Calculations on Pb₂AlNbO₆ in Fm3̄m, no. 225 with PBEsol yield an elastic stiffness coefficient c44 of 107.9 GPa, a polycrystalline Poisson's ratio ν (Hill average) of 0.280, an aggregate compressional wave velocity VP of 5.983 km s⁻¹, an isotropic aggregate VS of 3.307 km s⁻¹ and a Debye temperature from elastic constants of 479.6 K.
Calculations on ordered Mg₀.₂₅Zn₀.₇₅S₀.₅Te₀.₅ in R3m, no. 160 with PET-MAD-S 1.6 (machine-learned potential) yield an elastic stiffness coefficient c44 of 16.02 GPa, a polycrystalline Poisson's ratio ν (Hill average) of 0.315, an aggregate compressional wave velocity VP of 4.283 km s⁻¹, an isotropic aggregate VS of 2.227 km s⁻¹ and a Debye temperature from elastic constants of 254.2 K.
With optPBE-vdW, we obtain for CoAs₂O₆ in P3̄1m, no. 162 an elastic stiffness coefficient c44 of 51.56 GPa, a maximum local spin moment of 2.629 μB, a polycrystalline Poisson's ratio ν (Hill average) of 0.296, an aggregate compressional wave velocity VP of 6.689 km s⁻¹, an isotropic aggregate VS of 3.600 km s⁻¹ and a Debye temperature from elastic constants of 549.6 K. In experiments on it, the ordered moment is 2.66 μB (for Co, low-temperature neutron powder diffraction).
Calculations on LaPtInO6 in P312 with MACE-MPA-0 (machine-learned potential) yield an elastic stiffness coefficient c44 of 37.30 GPa, a polycrystalline Poisson's ratio ν (Hill average) of 0.359, an aggregate compressional wave velocity VP of 4.612 km s⁻¹, an isotropic aggregate VS of 2.161 km s⁻¹ and a Debye temperature from elastic constants of 295.5 K.
Calculations on LiAl₂NbO₆ in R3, no. 146 with MACE-MPA-0 (machine-learned potential) yield an elastic stiffness coefficient c44 of 61.26 GPa, a polycrystalline Poisson's ratio ν (Hill average) of 0.279, an aggregate compressional wave velocity VP of 7.468 km s⁻¹, an isotropic aggregate VS of 4.132 km s⁻¹ and a Debye temperature from elastic constants of 639.1 K.
Calculations on ordered In₀.₅Al₀.₅BN₂ in P3m1, no. 156 with MACE-MPA-0 (machine-learned potential) yield an elastic stiffness coefficient c44 of 41.68 GPa, a polycrystalline Poisson's ratio ν (Hill average) of 0.353, a Vickers hardness predicted by an empirical model of 10.47 GPa, an aggregate compressional wave velocity VP of 7.906 km s⁻¹, an isotropic aggregate VS of 3.768 km s⁻¹ and a Debye temperature from elastic constants of 599.5 K.
Calculations on Co₅Ni₄ in I4/mmm, no. 139 with EAM (force field) yield an elastic stiffness coefficient c44 of 81.56 GPa, a polycrystalline Poisson's ratio ν (Hill average) of 0.318, an aggregate compressional wave velocity VP of 5.927 km s⁻¹, an isotropic aggregate VS of 3.063 km s⁻¹ and a Debye temperature from elastic constants of 448.1 K.
With MACE-MPA-0 (machine-learned potential), we obtain for Ba4Zr3Se10 in I4/mmm an elastic stiffness coefficient c44 of 13.77 GPa, a polycrystalline Poisson's ratio ν (Hill average) of 0.322, an aggregate compressional wave velocity VP of 3.888 km s⁻¹, an isotropic aggregate VS of 1.993 km s⁻¹ and a Debye temperature from elastic constants of 212.8 K.
With SevenNet-0 (machine-learned potential), we obtain for NiPdSi in P4/nmm an elastic stiffness coefficient c44 of 24.25 GPa, a polycrystalline Poisson's ratio ν (Hill average) of 0.416, an aggregate compressional wave velocity VP of 5.325 km s⁻¹, an isotropic aggregate VS of 2.023 km s⁻¹ and a Debye temperature from elastic constants of 290.7 K.
With PET-OMat-S (machine-learned potential), we obtain for Os2Rh5Cu in I4/mmm an elastic stiffness coefficient c44 of 150.0 GPa, a maximum zone-centre phonon frequency ω_max of the modelled cell of 226.0 cm^-1, a polycrystalline Poisson's ratio ν (Hill average) of 0.282, an aggregate compressional wave velocity VP of 5.453 km s⁻¹, an isotropic aggregate VS of 3.006 km s⁻¹ and a Debye temperature from elastic constants of 414.8 K.
Calculations on ordered Ba₀.₅Sr₀.₅Sc₂O₄ in P3̄1m, no. 162 with rigid-ion Morse (force field) yield an elastic stiffness coefficient c44 of 24.66 GPa and a polycrystalline Poisson's ratio ν (Hill average) of 0.390.
Calculations on Hf₅Mn₄Ru in P4/mmm, no. 123 with MACE-MPA-0 (machine-learned potential) yield an elastic stiffness coefficient c44 of 72.03 GPa, a polycrystalline Poisson's ratio ν (Hill average) of 0.255, an aggregate compressional wave velocity VP of 4.471 km s⁻¹, an isotropic aggregate VS of 2.563 km s⁻¹ and a Debye temperature from elastic constants of 335.2 K.
Calculations on Cr8Os in I4/mmm with PET-OMat-S (machine-learned potential) yield an elastic stiffness coefficient c44 of 105.0 GPa, a polycrystalline Poisson's ratio ν (Hill average) of 0.272, an aggregate compressional wave velocity VP of 6.324 km s⁻¹, an isotropic aggregate VS of 3.539 km s⁻¹ and a Debye temperature from elastic constants of 512.7 K.
Calculations on In₂Ga₅As₆Sb in R3m, no. 160 with PET-OMat-S (machine-learned potential) yield an elastic stiffness coefficient c44 of 26.90 GPa, a polycrystalline Poisson's ratio ν (Hill average) of 0.258, a Vickers hardness predicted by an empirical model of 4.575 GPa, an aggregate compressional wave velocity VP of 4.237 km s⁻¹, an isotropic aggregate VS of 2.420 km s⁻¹ and a Debye temperature from elastic constants of 269.0 K.
With MACE-MPA-0 (machine-learned potential), we obtain for La₂AsTe in P6₃/mmc, no. 194 an elastic stiffness coefficient c44 of 41.46 GPa, a polycrystalline Poisson's ratio ν (Hill average) of 0.266, an aggregate compressional wave velocity VP of 3.918 km s⁻¹, an isotropic aggregate VS of 2.212 km s⁻¹ and a Debye temperature from elastic constants of 230.3 K.
Calculations on TiPdNiGa in F4̄3m, no. 216 with PBEsol yield an elastic stiffness coefficient c44 of 73.40 GPa and a polycrystalline Poisson's ratio ν (Hill average) of 0.420.